Computed values

Compound & Space group & Case & Theory & Average volume per atom [Å³/atom] & measured \\
\hline
rhombohedral CsRb2Au3As2 & R-3m & - & r2SCAN+rVV10 & 29.9 & - \\
YThS4Br & Pmm2 & - & rev-vdW-DF2 & 28.4 & - \\
orthorhombic La2Ti2O7 & Cmc21 & - & r2SCAN & 12.7 & La2Ti2O7 (P21): volume = 12.65 Å³/atom (diffraction) \\
hexagonal Hf2Ti3Ta & P-6m2 & - & r2SCAN & 19.1 & - \\
orthorhombic ZrFeP & Pnma & no spin & r2SCAN & 13.8 & - \\
rhombohedral KPd2Se3 & R-3m & - & r2SCAN+rVV10 & 24.6 & - \\
tetragonal LiCaFeAs2 & P4/nmm & - & r2SCAN & 18.1 & - \\
orthorhombic BaCaZr2O6 & Pmn21 & - & r2SCAN & 13.9 & - \\
orthorhombic K2PdSe2 & Immm & - & r2SCAN & 27.1 & - \\
As2SeS2 & Pna21 & - & r2SCAN+D4 & 25.8 & - \\
triclinic CsPHF5 & P1 & - & r2SCAN & 15.8 & - \\
tetragonal Cd2BeSi2O7 & P-421m & - & r2SCAN & 11.1 & - \\
Ac2Ni2Cl & P-6m2 & - & r2SCAN+rVV10 & 25.4 & - \\
Cs2LiTlF6 & R-3m & - & r2SCAN & 17.5 & - \\
La3SnC & Pm-3m & - & r2SCAN+rVV10 & 28.1 & - \\
tetragonal Zn2GeSe4 & I-4 & - & r2SCAN & 23.9 & - \\
orthorhombic ThNiAsPo2 & Cmcm & - & r2SCAN+rVV10 & 25.7 & - \\
triclinic Tl2(C3H6)(B12H12) & P1 & - & r2SCAN+rVV10 & 9.3 & - \\
cubic CsPbF3 & - & - & rev-vdW-DF2 & 22.9 & volume = 21.77 Å³/atom (diffraction) \\
hexagonal Li5Ni3N3 & P-62m & - & PBE & 11.7 & - \\
tetragonal TlFeO2 & I-42d & - & r2SCAN+rVV10 & 16.1 & - \\
hexagonal NbCrSi & P-62m & - & r2SCAN & 14.7 & - \\
SrNiSi2 & Cmcm & - & r2SCAN & 18.2 & - \\
tetragonal Na5Li4Ta3S12 & I-42m & - & r2SCAN & 24.9 & - \\